Within r²SCAN+D3(BJ), K2Se5 (C2/m) (at 2 GPa) is found to have a calculated band-gap energy of 0.94 eV. Within PBEsol, CoGeIn (P4/nmm, #129) is found to have a calculated band-gap energy of 0.00 eV. Within HSE06, Co3GaMn2S8 (R-3m, #166) (remark: not the ground state; doubtful) is found to have a calculated band-gap energy of 1.22 eV. Within HSEsol, Ti8Si2C3N (Cm) is found to have a calculated band-gap energy of 0.00 eV. C6HF2N3O6 (C2) (at 1.5 GPa) was studied in evGW0@PBEsol, where its calculated band-gap energy equals 5.88 eV. CrNaS2 (P-3m1, #164) was studied in r²SCAN-L, where its calculated band-gap energy equals 1.55 eV. Within HSE06, Ge2PbSi (Amm2, #38) (uniaxial strain ε = -0.8% along [100]) is found to have a calculated band-gap energy of 0.00 eV. NbSbTi (P4/nmm, #129) was studied in HSEsol+SOC, where its calculated band-gap energy equals 0.00 eV. Within HSE06, a freestanding sheet of Sb3ScSe4Te2 (uniaxial strain of +1% in the sheet plane, transverse to the shortest primitive vector) is found to have a calculated band-gap energy of 1.34 eV. Cl6CrRbV (P-31c, #163) (biaxially strained by +1% in the (0001) plane) was studied in PBEsol, where its calculated band-gap energy equals 0.38 eV. Within WC, KSbTe2 (R3m, #160) (keeping the RbSbTe2 lattice) is found to have a calculated band-gap energy of 0.58 eV. Within GW (G0W0@r²SCAN), COS (R3m) is found to have a calculated band-gap energy of 8.92 eV. Within HSE06, B2PSb (R3m, #160) is found to have a calculated band-gap energy of 0.85 eV. NbCu7 (Fm-3m) (+1.6% biaxial strain in the (001) plane, other dimensions held) was studied in r2SCAN, where its calculated band-gap energy equals 0.00 eV. Within HSE06, NaO2Sc (P6_3/mmc, #194) is found to have a calculated band-gap energy of 5.77 eV. Within GW (G0W0@r²SCAN), Hg3SSe5Zn3 (P3m1, #156) (biaxially strained by +3.6% in the (0001) plane) is found to have a calculated band-gap energy of 0.41 eV. CaNiCoC2 (I-4m2) was studied in r²SCAN+rVV10, where its calculated band-gap energy equals 0.00 eV. Within r2SCAN, FePtPd3Ir3 (Pmm2) (spins parallel) is found to have a calculated band-gap energy of 0.00 eV. Within HSE06, V3Co (Pm-3n) (+3% uniaxial strain along [110]) is found to have a calculated band-gap energy of 0.00 eV. In experiments on O3RuSr (Pnma), the band gap is 0 eV (a metal, no gap). Within r²SCAN+rVV10, tetragonal perovskite O3RuSr (I4/mcm, #140) is found to have a calculated band-gap energy of 0.00 eV. Within revTPSS, O6ScY3 (R-3, #148) ([0001] axis strained by +4.5%, remaining dimensions unchanged) is found to have a calculated band-gap energy of 4.35 eV. Within DD-RSH-CAM, C14H18Au2Cl4N2 (C2/m, #12) (+1.5% biaxial (001) strain at constant perpendicular cell length) is found to have a calculated band-gap energy of 4.10 eV. Within HSE06, PdSiSe3 (C2/m) (+2% uniaxial strain along [100], other dimensions held) is found to have a calculated band-gap energy of 1.92 eV. Within B1WC, Cs3KRb2Se6 (Imm2, #44) (keeping the Cs3KRb2S6 lattice) is found to have a calculated band-gap energy of 2.37 eV.